- SrGa3Si in I4mm: PBEsol+D3(BJ) (remark: doubtful) density of states within about 0.2 eV of the Fermi level 0.228 states/eV per atom
- CaSnTe2 in P4/mmm, #123, -3% equibiaxial strain in (001): r²SCAN (remark: doubtful: the gap is so narrow that the bands may be crossed or inverted) calculated smallest direct gap 0.080 eV
- Ta2PtCu3 in R-3m, #166: PBEsol (remark: without LO-TO splitting) top optical phonon 354 cm-1
- TiNbSnC in P6_3mc, #186: SG4 calculated band gap 0.00 eV
- Mg2RuGa3 in R-3m, #166: HISS density of states within about 0.4 eV of the Fermi level 0.287 states/eV per atom
- NaBrF2 in P63/mmc, at 8 GPa: PBEsol (remark: doubtful) mean electronic relative permittivity 2.699, long-wavelength refractive index (mean over directions) 1.643
- Al3As2Sb in P3m1, #156: mTASK mean electron mass 0.32 m_e
- 3R beta-CuCNS in R3m: HSE06 calculated band gap 3.40 eV; vs observed: band gap 3.6 eV (beta, hexagonal (rhombohedral), powder, UV-visible absorption)